First-principles data

LiCaGaF₆ (P312) by GGA-PBEsol => calculated E_g^dir 6.713 eV
(100)-oriented IrAsTe surface (P2₁/c), film 12.4 angstroms in thickness by HSE => calculated E_g^dir 1.155 eV
(010)-oriented Mg₅CdS₆ surface (C2/m), film 11.1 angstroms in thickness by HSE => calculated E_g^dir 2.465 eV
(110)-oriented LiTlSe₂ surface (I-42d), film 8.4 angstroms in thickness by HSE => calculated E_g^dir 2.126 eV
Ga₄AlSb₅ (I-4) by HISS => calculated E_g^dir 1.481 eV, harmonic average of the effective mass of holes over crystal directions 0.130 m₀ [measured: Al0.2Ga0.8Sb (alloy, F-43m): band gap 0.94 eV (300 K, cast ingot, p-type 8.6e17 to 2.8e18 cm-3, optical)]
(110)-oriented bialkali antimonide CsK₂Sb surface, film 6.0 angstroms in thickness by HSE => calculated E_g^dir 0.563 eV [measured: bulk CsK2Sb (Fm-3m): band gap 1.0 eV]
Ba2Hf3O8 (C2/m), (110) surface, 5.7 Å film by HSE => calculated E_g^dir 4.767 eV
(010)-oriented K₂BaCd₂Te₄ surface (C2/m), film 4.6 angstroms in thickness by HSE => calculated E_g^dir 2.603 eV
(110)-oriented BaSr₃S₄ surface (P4/mmm), film 6.1 angstroms in thickness by HSE => calculated E_g^dir 3.510 eV
TiRuFeGe (F-43m) by HSE => calculated E_g^dir 1.492 eV
(100)-oriented CsRbH₂Cl₄ surface (I422), film 3.6 angstroms in thickness by r²SCAN => calculated E_g^dir 6.045 eV
Cu₂ZnSiO₄ (C2/m) by GGA-PBEsol => calculated E_g^dir 1.589 eV
CaHfO₃ (R-3) by HSEsol => calculated E_g^dir 6.633 eV
(100)-oriented Ca₂PtO₄ surface (Pbam), film 14.3 angstroms in thickness by HISS+SOC => calculated E_g^dir 2.255 eV
(11-20)-oriented Cs₂K₂HgSb₂ surface (R-3m), film 9.1 angstroms in thickness by HSE => calculated E_g^dir 0.929 eV
(110)-oriented Cs₅F₄Cl surface (C2/m), film 8.1 angstroms in thickness by HISS => calculated E_g^dir 6.086 eV
(110)-oriented YTaN₂O surface (Pmc2₁), film 6.3 angstroms in thickness by HSEsol => calculated E_g^dir 3.242 eV [measured: bulk YTaN2O (alloy, Pnma): band gap 2.1 eV (diffuse reflectance)]
PtGeS (Pca21) by GGA-PBEsol => calculated E_g^dir 1.355 eV
As2Se3 (P-3m1), sheet, 3 layers by MS1 => calculated E_g^dir 0.859 eV [measured: bulk As2Se3 (phase not stated): smallest direct gap 2.0 eV (single crystal, 300 K, optical absorption)]
BaCu₂Sb₂Se₆ (P-1) by HSE => calculated E_g^dir 1.399 eV
MgZn2SSe2 (Imm2), (010) surface, 10.0 Å film by HSE12 => calculated E_g^dir 3.420 eV
(001)-oriented GeSi₄ surface (I4₁/amd), 20.5-Å-thick slab passivated with hydrogen by HSE => calculated E_g^dir 1.336 eV
Na₂HgSe₂ (I4/mmm) by DFT-LDA => calculated E_g^dir 1.203 eV
(11-20)-oriented SrGeF surface (R-3m), film 8.1 angstroms in thickness by MS0 => calculated E_g^dir 0.543 eV
TaAlN2 (P3m1), (11-20) surface, 6.2 Å film by AM05 => calculated E_g^dir 0.468 eV
(10-10)-oriented Cs₅CuAs₂ surface (R-3m), film 5.3 angstroms in thickness by r²SCAN (remark: doubtful: the gap is so narrow that the bands may be crossed or inverted) => calculated E_g^dir 0.043 eV
(100)-oriented KAuCl₂ surface (C2/m), film 16.3 angstroms in thickness by HSE => calculated E_g^dir 5.164 eV
AsP (C2/m), sheet, 3 layers thick by HSE06+D3(BJ) => calculated E_g^dir 1.002 eV [measured: bulk AsP (alloy, Cmce): band gap 0.23 eV (FTIR absorption)]
(010)-oriented CdZnO₂ surface (Pna2₁), film 6.9 angstroms in thickness by HSE => calculated E_g^dir 2.285 eV
InAl₂Sb₃ (Cc) by DFT-LDA => calculated E_g^dir 0.726 eV
(010)-oriented Ag₂AuGaF₆ surface (C2/m), film 12.8 angstroms in thickness by HSE => calculated E_g^dir 3.229 eV
Ga₆Te₄SeS (Cm), sheet, 1L nanosheet by HSE06+D3(BJ) => calculated E_g^dir 2.347 eV, harmonic average of the effective mass of holes over crystal directions 0.506 m₀